DFT results

Q: What does DFT (PBEsol) give for β-Li2SO4 (space group P21/c)?
A: The volume per atom is 11.8 Å³ per atom.
Experiment gives it a volume of 11.70 Å³/atom (diffraction).

Q: What does DFT (PBEsol) give for a (11-20)-oriented surface of molybdenum phosphide (MoP) (space group P-6m2, No. 187) (9.6 Å slab)?
A: The electron work function is 4.58 eV.

Q: What does PBEsol+D3(BJ) give for 15R-zinc sulfide(11-20) surface (7.6 Å slab)?
A: The ionization potential is 6.15 eV.
In the lab, ZnS (phase not stated) shows an ionisation energy of 7.5 eV.

Q: What does AM05 give for cobalt incorporated on the aluminum sublattice (site 2 of 2) in Al2InN5Sc2 (space group R3m, No. 160) (site fraction 1/8) (remark: doubtful: it includes the strain energy of another functional's geometry)?
A: The substitutional energy is 3.14 eV.